First-principles data

With GGA-PBEsol, we obtain for Sc2Co (P6222) a formation energy of -0.23 eV/atom. Experiment gives Sc2Co (I4/mcm) a formation enthalpy of -80.09 kJ/mol (powder, direct synthesis calorimetry).